First-principles data

LAK predicts that Ni substituting for Co in KCo2In9 (space group P6/mmm) (1 in 4) (remark: doubtful) has a density of states within about 0.4 eV of the Fermi energy of 0.292 states/eV per atom. DFT (PBE) gives a neutral missing palladium atom (V(Pd)) in L10 PdPt (space group #123) (32-atom simulation cell, Pd-rich chemical potentials) a ΔEf of 1.02 eV. DFT (PBEsol) predicts that Ru substituting for Fe in Bi2FeAlO6 (space group R3) (1 in 4) (remark: not the ground state) has a cell spin magnetic moment of 16 Bohr magnetons and a maximum site-projected spin moment of 3.894 Bohr magnetons. DFT (PBEsol) gives the (100) surface of Ga2Ta3 (space group P4/mbm) (10.2 Å film) a density of states within about 0.2 eV of the Fermi energy of 0.664 states/eV per atom. PBE0@PBE gives the (010) surface of Al2GeSiO7 (space group #8) (11.8 Å thick film) an E_vac − E_CBM of 3.23 eV. rSCAN predicts that the (001) surface of B20-type MnGe (9.4 Å thick film) (remark: doubtful) has a work function Φ of 4.43 eV. DFT-LDA gives a neutral N vacancy (site 1 of 4) in Al3N2P (space group P3m1) (36-atom cell) a density of states within about 0.4 eV of the Fermi energy of 0.150 states/eV per atom. In experiments on undoped Si3N4 (c (cubic), Fd-3m), the band gap is 4.8 eV. HSE06 hybrid DFT gives a neutral N interstitial in willemite-II Si3N4 (space group I-43d) (28-atom cell) a calculated largest eigenvalue gap in the neighborhood of the Fermi level of 2.005 eV, a calculated HOMO-LUMO gap of 1.737 eV, a cell spin magnetic moment of 1 Bohr magnetons and a maximum site-projected spin moment of 0.382 Bohr magnetons. DFT (PBE) gives HfSnSe4 (space group #88) a calculated band-gap energy of 0.00 eV. DFT (PBEsol) gives Cd6ZnS7 (space group #146) a calculated largest eigenvalue gap in the neighborhood of the Fermi level of 1.110 eV and a calculated HOMO-LUMO gap of 1.110 eV. GFN1-xTB (tight binding) predicts that a neutral missing tungsten atom (V(W)) (site 1 of 3) in NbW3S2Se6 (space group #1) (24-atom supercell) has a density of states within about 0.4 eV of the Fermi energy of 0.507 states/eV per atom. r2SCAN meta-GGA gives the (010) surface of HfZr2TiO8 (space group Cmmm) (6.8 Å film) an E_vac − E_CBM of 3.78 eV. Experiment gives bulk Hf (hcp, P63/mmc) a band gap of 0 eV (a metal, no gap). rev-vdW-DF2 predicts that the (10-10) surface of hcp Hf (space group #194) (5.5 Å thick film) has a calculated band-gap energy of 0.00 eV. r2SCAN meta-GGA gives the (10-10) surface of 4H-SiC (space group P63mc) (5.4 Å film, hydrogen-capped) an ionisation energy of 5.30 eV. WC gives a neutral O vacancy (next to 1 Cd and 3 Mn) in Cd2Mn3O8 (space group P63mc) (26-atom cell) a cell spin magnetic moment of 18 Bohr magnetons and a maximum site-projected spin moment of 2.780 Bohr magnetons. In the lab, HfS3 (P21/m) shows a band gap of 2.45 eV (monoclinic P2_1/m, single crystal, UV-VIS absorption). DFT-LDA gives HfS3 (space group #11) a calculated band-gap energy of 0.87 eV. RPBE predicts that a (100) surface slab of IrCoGeSi (approximately 14 Å thick, indexed in the ordered unit cell, with Ta on the outermost Ge sites) has a work function Φ of 3.91 eV. Experimentally, bulk ZnSnAs2 (I-42d) has a band gap of 0.7 eV. rSCAN gives the (110) surface of chalcopyrite ZnSnAs2 (space group I-42d) (6.2 Å film) a calculated band-gap energy of 0.15 eV. DFT (PBE) predicts that the (010) surface of ordered Zr0.5Ti0.5O2 (space group #13) (11.0 Å thick film) has an E_vac − E_CBM of 2.84 eV. r2SCAN+D3(BJ) predicts that a sheet of SnF4 (space group I4/mmm) (3 layers) has a cleavage energy of 0.48 J/m². DFT (PBE) predicts that a (111) surface slab of Co (t ≈ 8 Å, outermost Co atoms replaced with Ag) has a density of states within about 0.2 eV of the Fermi energy of 0.432 states/eV per atom, a spin polarisation in the vicinity of the Fermi level of -31.38 % and a maximum site-projected spin moment of 1.676 Bohr magnetons. HSE06@PBE predicts that a (110) surface slab of ordered Mg0.5Zn0.5O (thickness ≈ 8 Å, indexed as {100} in the underlying cubic cell) has a calculated direct gap Eg,dir of 4.274 eV. In experiments on NiWO4 (P2/c), the optical gap is 3.0 eV (from a Tauc plot that assumes an indirect gap, at room temperature, by optical absorption, on a platelet of compacted powder). DFT (PBEsol) gives wolframite-type NiWO4 a calculated band-gap energy of 0.32 eV. SevenNet-l3i5 (machine-learned potential) predicts that a neutral N vacancy in Li4NF (space group I41/a) (24-atom cell, from the pure elements) has a ΔEf of 3.65 eV. MACE-MPA-0 (machine-learned potential) predicts that a neutral missing oxygen atom (V(O)) in infinite-layer CaCuO2 (32-atom supercell, referenced to the pure elements) has a ΔEf of 2.50 eV. r2SCAN meta-GGA predicts that the (0001) surface of ω-Zr (space group #191) (11.4 Å thick film) has an average nearest-neighbor distance ⟨dNN⟩ of 2.990 angstrom, a slab thickness d between the centres of the outermost atoms of 9.122 angstrom and a shortest interatomic distance d_min of 2.909 angstrom. DFT (PBE) gives Au substituting for Ru in TaRu3 (space group Pm-3m) (1 in 24) a substitution energy E_sub of -0.01 eV. r2SCAN meta-GGA predicts that the (110) surface of Ta2NbIr (space group #225) (6.8 Å thick film) has an average nearest-neighbor distance ⟨dNN⟩ of 2.722 angstrom, a slab thickness d between the centres of the outermost atoms of 4.669 angstrom and a shortest interatomic distance d_min of 2.662 angstrom. r2SCAN meta-GGA gives a neutral missing oxygen atom (V(O)) (site 2 of 4) in akdalaite (HAl5O8) (28-atom supercell) an average displacement of first-nearest-neighbor atoms away from the defect site of -0.028 angstrom and a maximum host-atom displacement of 0.150 angstrom. PW91 gives Al6As2PSb3 (space group #157) (remark: doubtful: the gap is so narrow that the bands may be inverted) an effective mass of electrons of 0.11 m_e. DFT-LDA gives the (11-20) surface of CoCuAl3 (space group #156) (6.1 Å thick film) a work function Φ of 4.86 eV. MACE-MPA-0 (machine-learned potential) predicts that neutral interstitial silicon (Si(i)) in Co2NiSi6 (space group #139) (45-atom supercell, referenced to the pure elements) has a ΔEf of 2.83 eV.